Calculations on anti-NiAs-type NbN (+2% strain applied along the [0001] axis) with DFT-r2SCAN yield a volume of 11.0 Å³/atom. In experiments on unstrained NbN (P63/mmc), the volume is 10.55 Å³/atom (diffraction).